Computed values

tetragonal Co2FeSn (P4/mmm, tetragonal)
functional: optPBE-vdW
magnetic moment: 1.3 μB/atom
observed: Co2FeSn (Fm-3m): saturation moment per atom 1.295 μB (film, 5 K, magnetometry)

monoclinic AlIn3N4 (Cm, monoclinic)
functional: PBEsol
volume: 14 Å³/atom

rhombohedral Ga2Ru3Ta3 (R3m, rhombohedral)
functional: PBEsol
volume: 15 Å³/atom

monoclinic BiNbO6Pb2 (C2/m, monoclinic)
functional: M06-SX
computed band gap: 2.9 eV

V11Co (Immm), -1.2% uniaxial strain along [001]
functional: PBEsol
volume: 13 Å³/atom

tetragonal Ca2ClCrO3 (P4/nmm, tetragonal)
functional: rVV10
formation energy: -2.7 eV/atom

triclinic C16H4F10N4 (P-1, triclinic), at 1 GPa
functional: r2SCAN+D3(BJ)
remark: doubtful
electron effective mass: 2.78 m_e

KSc2Br6 (P-31m)
functional: optPBE-vdW
remark: doubtful: it includes the strain energy of another functional's geometry
formation energy: -2.0 eV/atom

rhombohedral HgS2SeZn2 (R3m, rhombohedral)
functional: SCAN0
computed band gap: 1.9 eV

monoclinic AuIn3Pd (P2/m, monoclinic)
functional: PBEsol
volume: 21 Å³/atom

rhombohedral BaBi2O7Sc2 (R32, rhombohedral)
functional: r2SCAN
electron effective mass: 1.48 m_e

Cu2MoBr6 (R-3), on the lattice of Cu2MoCl6
functional: HSE06
magnetic moment: 0.2 μB/atom

Nb2W2CN2 (C2), Imm2 order
functional: LDA
density of states within about 0.4 eV of the Fermi level: 0.387 states/eV per atom

MgBeSi2P4 (I-4)
functional: HSE06
formation energy: -0.4 eV/atom

tetragonal Ba3Hf2O9Sn (P4/mmm, tetragonal), at 1.5 GPa
functional: PBEsol
hole mass (harmonic mean over directions): 1.286 m_e

monoclinic H2SSe3V2 (Pm, monoclinic)
functional: TASK
computed band gap: 1.3 eV